crystal & symmetry & functional & mean atomic volume [A^3/atom] & observed \\
\hline
Zn₄MnS₅ & P3m1, #156 & DFT-r2SCAN & 19.9 & - \\
Ba2YInSe5 & Cmc21 & r²SCAN+rVV10 & 29.7 & volume = 29.37 Å³/atom (153 K, diffraction) \\
Cu₂C₃S₃ & P1̄, #2 & DFT-r2SCAN & 14.7 & - \\
ZnInAsSe & R3m & r²SCAN+rVV10 & 25.5 & - \\
Sr₂FeMoO₆ & C2/m, #12 & r²SCAN+U & 12.3 & Sr2FeMoO6 (I4/mmm): volume = 12.28 Å³/atom (diffraction) \\
PrP₅ & P2₁/m, #11 & DFT-r2SCAN & 21.9 & - \\
Cd4Te2SeS & I-42m & r²SCAN+rVV10 & 30.4 & - \\
AgCuCdSnSe₄ & I4̄, #82 & r²SCAN+rVV10 & 25.8 & - \\
CaBr₂·6H₂O & P321, #150 & r²SCAN+rVV10 & 10.4 & volume = 11.04 Å³/atom (diffraction) \\
ordered Sr₁.₅Ca₀.₅MnO₄ & P4mm, #99 & r²SCAN+U & 12.5 & - \\
CdAl₄As₄Se & R3m, #160 & DFT-r2SCAN & 23.9 & - \\
LaP₃O₉·3H₂O & P6̄, #174 & DFT-r2SCAN & 10.9 & volume = 10.91 Å³/atom (298 K, diffraction) \\
LiGdCl4 & I41/a & DFT-r2SCAN & 23.0 & volume = 22.91 Å³/atom (diffraction) \\
Sn₂IF₃ & Cmcm, #63 & DFT-r2SCAN & 23.0 & volume = 22.97 Å³/atom (diffraction) \\
Li2SrNb2O7 & I4/mmm & DFT-r2SCAN & 11.8 & volume = 11.76 Å³/atom (diffraction) \\
triclinic Ag₂Mo₂O₇ & - & DFT-r2SCAN & 13.3 & volume = 13.36 Å³/atom (diffraction) \\
CuAl₂Si₂O₇F₂ & Pnma, #62 & DFT-r2SCAN & 10.6 & - \\
PdCuAsO & P4/nmm, #129 & DFT-r2SCAN & 16.6 & - \\
Ag₂VO₂(AsO₄) & P1̄, #2 & DFT-r2SCAN & 13.1 & - \\
MgNi₄O₈ & R3̄m, #166 & r²SCAN+U & 10.3 & - \\
Mg₂Ga₂Te₂S₃ & P3̄m1, #164 & r²SCAN+rVV10 & 23.9 & - \\
HfF₄ & P4₂/m, #84 & DFT-r2SCAN & 11.9 & HfF4 (C2/c): volume = 11.89 Å³/atom (diffraction) \\
Ba₂MgAsP & Cmc2₁, #36 & r²SCAN+rVV10 & 31.3 & - \\
Ho₅Re₂O₁₂ & C2/m, #12 & DFT-r2SCAN & 12.9 & volume = 13.07 Å³/atom (diffraction) \\
AuInSe₂ & I4̄2m, #121 & r²SCAN+rVV10 & 27.7 & - \\
AgInP2Se6 & P-31c & r²SCAN+rVV10 & 24.5 & volume = 24.26 Å³/atom (diffraction) \\
CsVBr₃ & P6₃/mmc, #194 & r²SCAN+U+rVV10 & 31.0 & volume = 31.36 Å³/atom (diffraction) \\
USiO₄ & I4₁/amd, #141 & r²SCAN+U & 12.8 & volume = 12.77 Å³/atom (diffraction) \\
Ag₅(PO₄)Se & P4/nmm, #129 & DFT-r2SCAN & 15.7 & - \\
Li₂MgBr₄ & Cmmm, #65 & DFT-r2SCAN & 23.7 & - \\
Cu2SnO3 & Imm2 & DFT-r2SCAN & 13.0 & - \\
Sm2Mo2O7 & I41/a & r²SCAN+U & 12.9 & - \\